First-principles data

Calculations on SnGe5 (space group P21) with LAK (remark: doubtful: it includes the strain energy of another functional's geometry) yield a formation energy of 0.29 eV per atom.
Calculations on WSTe (space group No. 164) (P3̄m1 configuration, 15% heteroatomic pairs) with SevenNet-l3i5+D3(BJ) (machine-learned potential) yield a formation energy of -0.46 eV per atom.
Calculations on PtInAl (space group F-43m) with LDA yield a formation energy of -0.59 eV per atom.
Calculations on ordered Ga₀.₅Al₀.₅As (space group No. 156) (P3m1 configuration, 33% heteroatomic pairs) with SevenNet-l3i5 (machine-learned potential) yield a formation energy of -0.42 eV per atom.
Calculations on Si₇C (space group No. 156) with PET-MAD-S 1.6 (machine-learned potential) yield a formation energy of 0.24 eV per atom.
Calculations on ordered InP₀.₅As₀.₅ (space group No. 156) with SevenNet-l3i5 (machine-learned potential) yield a formation energy of -0.23 eV per atom.
Calculations on InS (space group No. 194) (starting prototype: NiAs) with r2SCAN+D3(BJ) (remark: doubtful: it includes the strain energy of another functional's geometry) yield a formation energy of -0.55 eV per atom. Measurements on InS (Pnnm) find a formation enthalpy of -138.1 kJ/mol (298.15 K).
Calculations on PtNi₃Si₄ (space group No. 146) with AM05 (remark: doubtful: it includes the strain energy of another functional's geometry) yield a formation energy of -0.48 eV per atom.
Calculations on LaHfNO2 (space group Pmma) with MACE-MPA-0 (machine-learned potential) yield a formation energy of -2.85 eV per atom.
Calculations on cubic Pt₃Al with SevenNet-l3i5 (machine-learned potential) yield a formation energy of -0.71 eV per atom. In experiments on Pt3Al (P4/mbm), the formation enthalpy is -280 kJ/mol (quoted from the de Boer 1988 and Pretorius 1991 compilations).
With PBE, we obtain for MnCd₂ZnO₄ (space group No. 156) (remark: doubtful: it includes the strain energy of another functional's geometry) a formation energy of -1.15 eV per atom.
With PBE, we obtain for ordered Si₀.₅Ge₀.₁₂₅Sn₀.₃₇₅ (space group No. 8) a formation energy of 0.15 eV per atom.
Calculations on Ni₃Cu₄ (space group No. 12) with PBEsol yield a formation energy of 0.03 eV per atom.
Calculations on MgZnSc₄N₄F₄ (space group No. 216) with SevenNet-0 (machine-learned potential) yield a formation energy of -2.13 eV per atom.
With PBE+U, we obtain for BaCoO₂ (space group No. 152) a formation energy of -2.15 eV per atom.
With PBEsol, we obtain for Na₆CO (space group No. 187) a formation energy of 0.12 eV per atom.